PaTe₃ (P2₁/m, monoclinic) by the Hubbard-I limit (on PBEsol, with multiplets scaled as the lanthanides' are) -> f-ion oxidation state (Hubbard-I) 4, energy to transfer an electron from the valence band to the f shell (Hubbard-I) 2.1 eV
rock salt AmO by the Hubbard-I limit (on PBEsol, with multiplets scaled as the lanthanides' are) -> f-ion oxidation state (Hubbard-I) 3, energy to transfer an electron from the valence band to the f shell (Hubbard-I) 1.1 eV
UCoSb₂ (P4/nmm, tetragonal) by the Hubbard-I limit (on PBEsol, with multiplets scaled as the lanthanides' are) -> f-ion oxidation state (Hubbard-I) 3, energy to transfer an electron from the valence band to the f shell (Hubbard-I) 4.1 eV
NpAu2In (Fm-3m) by the Hubbard-I limit (on PBEsol, with multiplets scaled as the lanthanides' are) -> f-ion oxidation state (Hubbard-I) 3, energy to transfer an electron from the valence band to the f shell (Hubbard-I) 3.4 eV
Heusler UAu₂In by the Hubbard-I limit (on PBEsol, with multiplets scaled as the lanthanides' are) -> f-ion oxidation state (Hubbard-I) 3, energy to transfer an electron from the valence band to the f shell (Hubbard-I) 4.0 eV
EuF₃ (P6₃/mmc, hexagonal) by the Hubbard-I limit (on PBEsol, with multiplets scaled to measurement) -> f-ion oxidation state (Hubbard-I) 3, energy to transfer an electron from the valence band to the f shell (Hubbard-I) 4.7 eV
EuPd₃ (Pm3̄m, cubic) by the Hubbard-I limit (on PBEsol, with multiplets scaled to measurement) -> f-ion oxidation state (Hubbard-I) 3, energy to transfer an electron from the valence band to the f shell (Hubbard-I) 0.8 eV
PrAlH₆ (R3̄m, rhombohedral) by the Hubbard-I limit (on PBEsol, with multiplets scaled to measurement) -> f-ion oxidation state (Hubbard-I) 3, energy to transfer an electron from the valence band to the f shell (Hubbard-I) 4.0 eV